Simulation summary

Q: What does r²SCAN give for Nowotny–Juza CdLiP?
A: The relative total energy ΔE of the ZrBeSi-type polymorph is 208 meV/atom.

Q: What does r²SCAN give for MoCu3Se4 (P-43m, no. 215)?
A: The largest site-resolved magnetic moment is 0.65 Bohr magnetons, the spontaneous magnetization is 0.07 T, the absolute DOS spin polarization at EF is 100 % and the energy change from FM to the most stable non-FM ordering is 10 meV per magnetic atom.

Task: estimate the r²SCAN result for NaCl-type ThS.
Answer: bulk modulus K 124 GPa
When it is measured, the bulk modulus is 145 GPa (NaCl type, isothermal, average of Murnaghan and Birch fits, high-pressure synchrotron XRD).

Q: What does r²SCAN give for ZrScNaO4 (Pmc2_1, no. 26)?
A: The bulk modulus K is 121 GPa.

Task: estimate the r²SCAN result for Mn12Ge5 (I4/m, no. 87).
Answer: bulk modulus K 73 GPa

Q: What does a photovoltaic cell's simulation (drift-diffusion, with HSE06's gap and AMSET on r2SCAN's bands) give for BeHgTe2 (I-42d, no. 122)?
A: The ηPV (638 nm laser illumination) is 44.6 %, the fill factor (FF) under a 638 nm laser is 83 %, the Isc per watt of incident laser power at 638 nm is 459 mA/W and the open-circuit voltage under 638 nm laser illumination is 1.17 V.

Q: What does r²SCAN give for a (010) slab of VGaO4 (P2/c, no. 13)?
A: The surface formation energy is 0.71 J/m².

Q: What does r²SCAN give for a (110) slab of B2 GaRu (Pm-3m, no. 221)?
A: The surface formation energy is 1.89 J/m².

Task: estimate the HSE06 result for chalcopyrite GaCuS2.
Answer: mean atomic volume 18.9 Å³/atom
Measurements on it find a volume of 18.75 Å³/atom (diffraction).

Task: estimate the r²SCAN result for Na2MgGeTe4 (I-4).
Answer: total magnetic moment per atom 0.00 Bohr magnetons per atom

Task: estimate the r²SCAN result for Sn5Rh3Ba2 (Ibam, no. 72).
Answer: bulk modulus K 68 GPa

Task: estimate the r2SCAN+rVV10 result for GaZn2CuTe4 (I-42m, no. 121).
Answer: modulus of elasticity in shear 27 GPa and Young's modulus 69 GPa

Task: estimate the r2SCAN+U+rVV10 result for farringtonite-type Co3P2O8 (P2_1/c, no. 14).
Answer: formation energy from the elements -2.00 eV atom⁻¹

Task: estimate the r²SCAN result for CdPd15Th4 (P4/mmm, no. 123).
Answer: mean atomic volume 18.0 Å³/atom

Q: What does r²SCAN give for Al4RhLi3 (Im-3m, no. 229)?
A: The mean atomic volume is 13.8 Å³/atom.

Q: What does r2SCAN+rVV10 give for Ba3Zr2S7 (I4/mmm)?
A: The modulus of elasticity in shear is 35 GPa and the Young's modulus is 88 GPa.
Measurements on Ba3Zr2S7 (P42/mnm) find a Young's modulus of 69 GPa (nanoindentation of a single crystal).